SevenNet-0 (machine-learned potential) predicts that Ta2NbN3 (P-6, hexagonal) has a Voigt–Reuss–Hill shear modulus of 77.60 GPa, a Hill-averaged Young's modulus of 213.9 GPa, an elastic tensor component C11 of 341.5 GPa, an elastic tensor component C12 of 251.4 GPa, an elastic tensor component C13 of 237.1 GPa and an elastic tensor component C33 of 543.2 GPa.

GGA-PBE predicts that Sn3Si2GeO12 (P2, monoclinic) has a cell volume per atom of 14.9 Å^3/atom.

SevenNet-l3i5 (machine-learned potential) gives Hf5Nb3C8 (P4/mmm, tetragonal) (P4/mmm order with 50% unlike pairs) an energy per atom referenced to the P4/mmm-ordered phase with 17% unlike pairs of -14.66 meV atom⁻¹.

GGA-PBEsol predicts that a sheet of GaSe has a CBM depth below vacuum of 3.74 eV.

Experiment gives Zn0.8Mg0.2O (alloy, Fm-3m) a smallest direct gap of 4.73 eV (film, abstract says band gap). mBJ gives MgZn4O5 (R3m) (-2.25% biaxial strain in the (0001) plane, other dimensions held) a calculated lowest direct band-gap energy E_dir of 2.757 eV.

GGA-PBE gives Ti9V4Si (P63/mmc) a unit-cell edge length a of 7.957 Å and a unit-cell parameter c of 8.307 Å.

As measured, SiC (P63mc) has a band gap of 3.3 eV (4H). PBEsol+D3(BJ) predicts that 4H-SiC (P63mc) has a calculated VBM–CBM gap of 2.10 eV.

MACE-MPA-0 (machine-learned potential) gives Ca2LaTaO6 (I4/m) an E_f of -3.16 eV atom⁻¹.